We ran hybrid DFT (HSE06) on neutral V_Cd (next to 4 S) in trigonal Cd3S2Te in P3m1 (calculated in a cell of 24 atoms) and found that its calculated widest gap in the density of states around EF is 1.461 eV and its calculated energy of the lowest unoccupied state relative to the highest occupied state is 0.000 eV.
We ran hybrid DFT (HSE06) on Zn_In (site 2 of 3) in monoclinic ScIn3Ga4N8 in Pm (1 out of 6) and found that its calculated widest gap in the density of states around EF is 1.680 eV and its calculated energy of the lowest unoccupied state relative to the highest occupied state is 0.000 eV.
We ran DFT (PBEsol) on neutral V_Cs in rhombohedral CsBiSTe in R3m (calculated in a cell of 28 atoms) and found that its calculated widest gap in the density of states around EF is 1.300 eV and its calculated energy of the lowest unoccupied state relative to the highest occupied state is 0.000 eV.
We ran r2SCAN+D3(BJ)-ATM on a neutral F interstitial in YScIn2N4 in I4/mmm (32-atom cell) and found that its calculated widest gap in the density of states around EF is 0.369 eV and its calculated energy of the lowest unoccupied state relative to the highest occupied state is 0.000 eV.
We ran DFT (r2SCAN) on Ti substituting for Ge in Zr3GeO8 in I-42m (1 in 4) and found that its calculated widest gap in the density of states around EF is 4.046 eV and its calculated energy of the lowest unoccupied state relative to the highest occupied state is 4.046 eV.
As measured, GeO2 (P3121) has a band gap of 6.6 eV (hexagonal, quartz type). When alpha-quartz GeO2 in P3121 is calculated with r2SCAN0, the calculated widest gap in the density of states around EF is 6.604 eV and the calculated energy of the lowest unoccupied state relative to the highest occupied state is 6.604 eV.
In experiments on undoped W0.2Mo0.8Se2 (alloy, P63/mmc), the smallest direct gap is 1.55 eV (single crystal, 300 K, A exciton transition energy, exciton binding not added, piezoreflectance). When Br_Se (site 2 of 10) in monoclinic ordered W0.2Mo0.8Se2 in Cm (1 out of 20) is calculated with DFT-LDA, the calculated widest gap in the density of states around EF is 0.739 eV and the calculated energy of the lowest unoccupied state relative to the highest occupied state is 0.000 eV.
We ran evGW0@r2SCAN on tetragonal MgCdZn2Se4 in I-42m and found that its calculated widest gap in the density of states around EF is 2.548 eV and its calculated energy of the lowest unoccupied state relative to the highest occupied state is 2.548 eV.
When P_N in orthorhombic Sr2TaNO3 in Cmcm (16.7% P-doped) is calculated with hybrid DFT (HSE06), the calculated widest gap in the density of states around EF is 1.525 eV and the calculated energy of the lowest unoccupied state relative to the highest occupied state is 1.525 eV.
Experiment gives Ca3CoMnO6 (R-3c) a band gap of 1.73 eV (film, UV-visible absorption). When neutral V_O in rhombohedral Ca3CoMnO6 in R-3c (calculated in a cell of 44 atoms) is calculated with DFT (PBEsol) (remark: doubtful), the calculated widest gap in the density of states around EF is 0.217 eV.
When Be_Al (site 1 of 2) in monoclinic In3Ga3Al2As8 in Cm (1 out of 6) is calculated with MS1, the calculated widest gap in the density of states around EF is 0.384 eV and the calculated energy of the lowest unoccupied state relative to the highest occupied state is 0.000 eV.
When Mg2CuAs2O8 in P-1 is calculated with hybrid DFT (HSE06), the calculated widest gap in the density of states around EF is 4.141 eV, the calculated energy of the lowest unoccupied state relative to the highest occupied state is 4.141 eV and the largest on-site spin moment is 0.770 Bohr magnetons.
When a neutral O vacancy (next to 2 Hf and 1 V) in Hf2TiVO8 in Pmmm (36-atom cell) is calculated with hybrid DFT (HSE06) (remark: doubtful: the result may owe much to the strain of another method's geometry), the calculated widest gap in the density of states around EF is 0.472 eV and the calculated energy of the lowest unoccupied state relative to the highest occupied state is 0.472 eV.
When rubidium replacing potassium in tetragonal KCuC$_2$ in No. 131 (1 in 8) is calculated with hybrid DFT (HSE06), the calculated widest gap in the density of states around EF is 3.134 eV and the calculated energy of the lowest unoccupied state relative to the highest occupied state is 3.134 eV.
When Al substituting for Cu in delafossite LaCuO2 in R-3m (1 in 8) is calculated with hybrid DFT (HSE06), the calculated widest gap in the density of states around EF is 2.135 eV and the calculated energy of the lowest unoccupied state relative to the highest occupied state is 2.135 eV.
When Na2NbVS4 in P-6m2 is calculated with B1WC (remark: doubtful: the step to a band edge, which was taken from another method's bands, may not hold here), the calculated widest gap in the density of states around EF is 0.909 eV and the calculated energy of the lowest unoccupied state relative to the highest occupied state is 0.909 eV.